{"formula": "BiSb3Se6", "sg": "Cm", "xc": "MACE-MPA-0+D3(BJ) (machine-learned potential)", "cell volume per atom [Å3/atom]": 26.7}
{"formula": "Sc2InC", "sg": "P6_3/mmc, hexagonal", "xc": "PET-OMAD-S (machine-learned potential)", "cell volume per atom [Å3/atom]": 18.1}
{"formula": "anatase TiO2", "case": "(001) plane strained biaxially by -1%", "lab value": "unstrained TiO2 (anatase, I41/amd): band gap = 3.23 eV", "xc": "B3LYP", "calculated energy band gap [eV]": 4.02}
{"formula": "TiPtS2Se2", "sg": "P2/m, monoclinic", "xc": "PBE", "remark": "doubtful: it includes the strain energy of another functional's geometry", "formation energy from the elements [eV per atom]": -0.74}
{"formula": "CsBa2PBr2", "sg": "P-6m2, hexagonal", "xc": "LDA", "effective mass of electrons [m_0]": 0.34}
{"formula": "fluorite-type NiSi2", "case": "uniaxially strained by +3.6% along [001]", "xc": "PBEsol", "lowest Γ-point phonon frequency excluding acoustic modes (imaginary reported as negative) [cm^-1]": 294.6}
{"formula": "cubic perovskite CsSnBr3", "xc": "GW (G0W0@PBE)", "calculated direct gap Eg,dir [eV]": 0.963}
{"formula": "SnSiO4", "sg": "Cmmm, orthorhombic", "case": "uniaxially strained by -0.5% along [100]", "xc": "rigid-ion Morse (force field)", "cell volume per atom [Å3/atom]": 10.1}
{"formula": "Sc2Ti2O7", "sg": "C2/m, monoclinic", "case": "(010) plane strained biaxially by +1.5%", "xc": "PBE", "remark": "doubtful", "harmonic mean of the directional hole effective masses [m_0]": 1.562}
{"formula": "rutile GeO2", "lab value": "formation enthalpy = -580.1 kJ/mol (298.15 K)", "xc": "PBEsol", "remark": "doubtful: it includes the strain energy of another functional's geometry", "formation energy from the elements [eV per atom]": -1.76}
{"formula": "CdZn3Se4", "sg": "P-43m, cubic", "xc": "PBEsol", "B0 [GPa]": 61}
{"formula": "Mg3Cu3Bi4", "sg": "P-43m, cubic", "xc": "PBE", "formation energy from the elements [eV per atom]": 0.13}
{"formula": "KBaI2Br", "sg": "P4/mmm", "xc": "AM05", "VRH shear modulus G [GPa]": 4.76, "Young's modulus E in the Hill approximation [GPa]": 12.81, "C11 [GPa]": 32.97, "C12 [GPa]": 3.78, "C13 [GPa]": 3.13}
{"formula": "Be2V2GeO7", "sg": "P-42_1m, tetragonal", "xc": "r2SCAN", "net spin moment [Bohr magnetons per atom]": 0.00}
{"formula": "Li2BiSbO6", "sg": "P4/m, tetragonal", "case": "under 9 GPa", "xc": "PBE", "unit-cell edge length a [Å]": 5.409, "lattice parameter c [Å]": 3.985, "mass density [g/cc]": 6.276, "mean nearest-neighbour distance [Å]": 2.052, "minimum first-shell distance around Li [Å]": 2.343, "first-shell Li bond distance (max.) [Å]": 2.343}
{"formula": "TiV2", "sg": "Fd-3m", "xc": "PBEsol", "cell volume per atom [Å3/atom]": 14.4}
{"formula": "Zn4SnSiO8", "sg": "F-43m, cubic", "xc": "SevenNet-l3i5 (machine-learned potential)", "cell volume per atom [Å3/atom]": 11.1}
{"formula": "MnFe2Pt3Ni6", "sg": "Pmm2, orthorhombic", "xc": "PBEsol", "DOS within ~0.4 eV of EF [states/eV per atom]": 0.779, "spin polarisation of the electronic states near the Fermi level [%]": -34.96, "maximum atom-resolved spin moment [Bohr magnetons]": 3.393}
{"formula": "MnPd2Ge", "sg": "Fm-3m, cubic", "case": "at the lattice parameters of MnCo2Ge", "xc": "PBE", "calculated energy band gap [eV]": 0.00}
{"formula": "In2V2O3S3", "sg": "C2", "case": "+0.8% biaxial strain in the (001) plane", "xc": "PBE", "cell volume per atom [Å3/atom]": 17.2}
{"formula": "WMo3S4Se4", "sg": "Pm, monoclinic", "case": "(001) plane strained biaxially by -1%", "xc": "PBE+D3(BJ)", "first-shell Se bond distance (max.) [Å]": 2.529, "relative change in the (001) interplanar spacing [%]": 0.395}
{"formula": "MoO2Br2", "case": "2D sheet, biaxial in-plane strain ε = +1%", "xc": "MACE-MPA-0 (machine-learned potential)", "E(ε) − E(0) [meV atom⁻¹]": 2.014, "mean in-plane 2D stress (positive = tensile) [N/m]": 1.004}
{"formula": "WMoSSe3", "sg": "P3m1", "case": "+2% biaxial strain in the (0001) plane, other dimensions held", "xc": "GFN1-xTB (tight binding)", "E(ε) − E(0) [meV atom⁻¹]": 8.604, "mean in-plane stress (negative in compression) [GPa]": 3.518}
{"formula": "MoCo2", "sg": "Fd-3m, cubic", "xc": "PET-OMat-S (machine-learned potential)", "cell volume per atom [Å3/atom]": 12.0}